Calculated properties

According to HSE06+D3, SrAlSiH (space group P-3m1) has a computed band gap of 0.60 eV. When SrAlSiH (P3m1) is measured, the band gap is 0.63 eV (powder, optical absorption).
According to HSE, KF·2H₂O (space group Pmc2₁) has a computed band gap of 7.27 eV.
According to HSE, the sodium gallium telluride NaGaTe₂ (space group I4/mcm) has a computed band gap of 0.86 eV.
According to rev-vdW-DF2, demicheleite-(Cl) (BiSCl) has a computed band gap of 1.77 eV. Measurements on it find a band gap of 1.89 eV (SbSI type).
At the r2SCAN+rVV10 level, B2 YbAg shows a computed band gap of 0.00 eV.
According to G0W0 with spin-orbit coupling, BaCdSbH (space group P-3m1) has a computed band gap of 1.26 eV.
According to HSE, MgC2O4 (space group P21/c) has a computed band gap of 5.45 eV.
According to r²SCAN, LiScSn2 (space group P4/mmm) has a computed band gap of 0.00 eV.
According to DD-r2SCANH with spin-orbit coupling, Zn(NO₃)₂ (space group Pa-3) has a computed band gap of 7.93 eV.
According to r²SCAN, Zr₂AsN (space group P6₃/mmc) has a computed band gap of 0.00 eV.
At the DD-r2SCANH with spin-orbit coupling level, the barium calcium chloride Ba₂CaCl₆ (space group P-62m) shows a computed band gap of 6.79 eV.
At the r²SCAN level, GaSnSbO6 (space group P312) shows a computed band gap of 1.93 eV.
At the HSE level, BeThB₂O₆ (space group Pca2₁) shows a computed band gap of 6.53 eV.
According to r²SCAN, intermetallic Ti₃Cd₂ (space group I4/mmm) has a computed band gap of 0.00 eV.
At the HSE level, CsAl(CO₃)₂ (space group R-3m) shows a computed band gap of 5.30 eV.
At the r²SCAN level, intermetallic BaAuGa (space group P-6m2) shows a computed band gap of 0.00 eV.